DFT results

double perovskite Cs2AgInF6(110) surface [Fm-3m], 12.7 Å film
functional: DFT-LDA
CBM depth below vacuum: 4.44 eV

YScN2 [P4/mmm], (110) surface, 9.4 Å film
functional: GGA-PBE
CBM depth below vacuum: 3.03 eV

In2Al2Se3Te3, isolated sheet
functional: BLYP
remark: doubtful
CBM depth below vacuum: 4.74 eV

GeS(11-20) surface [R3m], 5.6 Å film
functional: GGA-PBEsol
CBM depth below vacuum: 4.13 eV
measured: GeS (Pnma): electron affinity 4.11 eV (photoemission ionisation energy minus band gap)

KCaCO3F(11-20) surface [P-6m2], 7.7 Å film
functional: DFT-LDA
CBM depth below vacuum: 2.24 eV

HfSSe, isolated sheet
functional: DFT-LDA
CBM depth below vacuum: 5.29 eV

periclase (MgO), (110) facet, 4.5 Å film
functional: GGA-PBE
CBM depth below vacuum: 3.20 eV
measured: MgO (Fm-3m): electron affinity 1 eV

Cs2RbI3(110) surface [I4/mmm], 7.5 Å film
functional: GGA-PBEsol
CBM depth below vacuum: 1.54 eV